Calculated properties

Measurements on TiNi2In (Fm-3m) find a = 6.098 Å (X-ray diffraction). We ran r²SCAN on Heusler TiNi2In and found that its lattice constant a is 6.072 Å, its crystal density is 8.311 g cm⁻³ and its average nearest-neighbour interatomic distance is 2.629 Å.
When Ca4PdPtAu2P4 [Imm2] is calculated with GGA-PBEsol (remark: doubtful), the DOS within ~0.4 eV of E_F is 0.287 states/eV per atom.